Calculated properties

crystal & space group & case & theory & remark & maximum zone-center phonon frequency (no LO-TO splitting) [1/cm] & experimental value \\
\hline
copper indium diselenide & P$\bar{4}$m2, No. 115 & +3% strain along [001], no Poisson relaxation & PET-OMat-S (machine-learned potential) & without LO-TO splitting & 192 & unstrained CuInSe2 (I-42d): highest zone-centre phonon = 212 cm⁻¹ (unpolarised far-infrared reflectivity) \\
Ba$_3$V$_2$O$_7$ & I4/mmm, No. 139 & - & SevenNet-0 (machine-learned potential) & without LO-TO splitting & 574 & - \\
Cs$_2$TlBiF$_6$ & Fm$\bar{3}$m, No. 225 & - & PET-OMat-S (machine-learned potential) & without LO-TO splitting & 440 & - \\
TiCo$_2$Al & P4/mmm, No. 123 & - & DFT-PBE & without LO-TO splitting & 385 & - \\